Simulation summary

- Rb4HgP2 in R-3m, #166: GGA-PBEsol (remark: without LO-TO splitting) highest Γ-point phonon frequency 322 cm^-1
- NbZrSTe3 in P3m1, #156: rVV10 DOS within ~0.2 eV of EF 0.766 states/eV per atom, Voigt–Reuss–Hill shear modulus 20.27 GPa, Young's modulus E in the Hill approximation 50.76 GPa, elastic stiffness c11 82.84 GPa, elastic stiffness c12 21.41 GPa, elastic stiffness c13 16.59 GPa
- CdZnS2 in P3m1, -2% biaxial strain in the (0001) plane: GGA-PBEsol unit cell dimension a 3.859 Å, length of lattice vector c 19.89 Å, calculated density 4.698 g/cc, mean nearest-neighbour (NN) spacing 2.371 Å, minimum first-shell coordination distance d_min of S 2.306 Å, distance from S to its farthest first-shell neighbor 2.501 Å
- NbW2Mo4 in C2/m, #12, +1.6% uniaxial strain along [001]: v2-sregTM calculated VBM–CBM gap 0.00 eV
- Nb2NiAl3 in P63/mmc, #194: GGA-PBEsol mean atomic volume 14.6 Å³ per atom
- PbSnCuSe3 in P21/m, #11: PET-OMat-S (machine-learned potential) (remark: without LO-TO splitting) highest Γ-point phonon frequency 213 cm^-1
- Pb4CdS2Se3 in R-3m, #166: PET-OMat-S (machine-learned potential) elastic stiffness c44 24.44 GPa, Hill-averaged Poisson ratio 0.332, longitudinal acoustic velocity (polycrystalline average) 3.141 km s⁻¹, polycrystalline transverse sound velocity 1.575 km s⁻¹, elastic-constant Debye temperature TD 174.3 K
- VBr3 in C2/m, on the lattice of VCl3: DFT-LDA calculated VBM–CBM gap 0.00 eV
- Fe2Se3 in R-3, #148, no spin: r2SCAN meta-GGA DOS within ~0.4 eV of EF 0.969 states/eV per atom
- AgCuBi in I4/mmm, #139: PET-MAD-S 1.6 (machine-learned potential) (remark: without LO-TO splitting) highest Γ-point phonon frequency 166 cm^-1
- Co3Pd2Ge3 in P3m1: MACE-MPA-0 (machine-learned potential) bulk modulus K 125 GPa
- Rb3K2LiSb2 in R-3m, #166: PET-OMAD-S (machine-learned potential) elastic stiffness c44 4.12 GPa, Hill-averaged Poisson ratio 0.269, longitudinal acoustic velocity (polycrystalline average) 2.691 km s⁻¹, polycrystalline transverse sound velocity 1.512 km s⁻¹, elastic-constant Debye temperature TD 148.3 K
- Mn5CoNi in R3m, #160, +1% biaxial strain in the (0001) plane: r2SCAN+rVV10 DOS within ~0.2 eV of EF 1.347 states/eV per atom, strain energy 4.116 meV/atom, mean in-plane normal stress in the tension-positive convention 6.142 GPa
- LaMnNP in P4/nmm, #129, +3% biaxial strain in the (001) plane: GGA-PBEsol calculated VBM–CBM gap 0.00 eV
- VCoCd2 in P4/mmm, #123: MACE-MPA-0 (machine-learned potential) E_f 0.40 eV/atom
- orthorhombic ZnGeN2 in Pna21, #33, +0.75% uniaxial strain along [100]: r2SCAN meta-GGA unit cell dimension a 5.494 Å, unit cell dimension b 6.417 Å, length of lattice vector c 5.188 Å, calculated density 6.029 g/cc, mean nearest-neighbour (NN) spacing 1.902 Å, minimum first-shell coordination distance d_min of N 1.856 Å; vs measured: ZnGeN2 (Pna21): a = 5.454, b = 6.441, c = 5.194 Å (diffraction, on the paper's own axes)
- Au2CuSn in Fm-3m, at 6 GPa: r2SCAN meta-GGA mean atomic volume 16.9 Å³ per atom
- Au6ZnGa in Cmmm, #65: GGA-PBEsol mean atomic volume 16.4 Å³ per atom
- NbWMoSe6 in Cm, -1% biaxial strain in the (010) plane: rVV10 DOS within ~0.2 eV of EF 0.445 states/eV per atom, strain energy 1.545 meV/atom, mean in-plane normal stress in the tension-positive convention -1.168 GPa
- Zn2Cd6S7Se in P3m1, #156: SevenNet-0 (machine-learned potential) (remark: without LO-TO splitting) highest Γ-point phonon frequency 292 cm^-1
- Mg4GaIn5 in P4/mmm, #123: r2SCAN meta-GGA calculated VBM–CBM gap 0.00 eV
- FeIn3 in P42/mnm, #136, on the lattice of RuIn3: HSEsol magnetization M 0.67 μ_B/atom
- SrAuBi in I41md, #109: PET-MAD-S 1.6 (machine-learned potential) E_f -0.79 eV/atom
- SbSe2 in C2/m, #12: r2SCAN50 calculated VBM–CBM gap 3.29 eV
- Pt5Li in P4/mmm, #123: GGA-PBEsol (remark: without LO-TO splitting) highest Γ-point phonon frequency 441 cm^-1
- Ta4B3P in R-3m, #166, on the lattice of Ta4C3P: r2SCAN meta-GGA DOS within ~0.2 eV of EF 0.339 states/eV per atom
- CsAlS2 in C2/c, #15, -1.5% uniaxial strain along [010]: PET-OMAD-S (machine-learned potential) mean atomic volume 29.8 Å³ per atom
- NdNi2Al5 in Immm, #71: MACE-MPA-0 (machine-learned potential) E_f -0.59 eV/atom
- SrSn2Se3 in Immm, #71: GGA-PBEsol E_f -0.96 eV/atom
- Pt3Ni in P63/mmc, at 8 GPa: PBEsol+DMFT maximum long-time d-shell magnetic moment in the paramagnetic phase 0.434 μB, largest instantaneous d-shell magnetic moment 1.058 μB, effective mass enhancement 1.654
- NaAgCrO4 in I-4, #82: PET-MAD-S 1.6 (machine-learned potential) lowest zone-center optical phonon frequency (negative if imaginary) 74.53 cm^-1
- InAl5P3Sb3 in P3m1, #156: mBEEF calculated smallest direct gap 0.157 eV